DFT results

Formula; Space group; Case; Functional; V/N [Å3/atom]; experiment
HfWSiGe; Pmmm; -; PET-OMAD-S (machine-learned potential); 16.1; -
Mg2CdGe3O6; Cm; at 9 GPa; PET-OMAD-S (machine-learned potential); 11.9; -
rhombohedral Sb; R-3m; +2.4% uniaxial strain along [0001]; PBEsol; 30.3; unstrained Sb (R-3m): volume 30.20 Å³/atom (diffraction)
In5GaSe5S; P3m1; +3% uniaxial strain along [1-100]; SevenNet-l3i5+D3(BJ) (machine-learned potential); 28.6; -
zinc-blende indium(III) arsenide; F-43m; -; PBEsol+D3(BJ); 28.0; volume 27.79 Å³/atom (diffraction)
ilmenite-type manganese metagermanate; -; at 20 GPa; PBEsol; 9.5; MnGeO3 (Pbca) at ambient pressure: volume 12.20 Å³/atom (diffraction)
TaCo2Al; P4/mmm; -; PBE; 12.9; -
Na2SnAs2; Ibam; -; PET-MAD-S 1.6 (machine-learned potential); 28.0; -